C12H8BrFO (Cc): calculated and measured properties

Volume. Calculations give 10.7 Å³/atom with r2SCAN+rVV10. Experiment gives 11.24 Å³/atom (150 K, diffraction).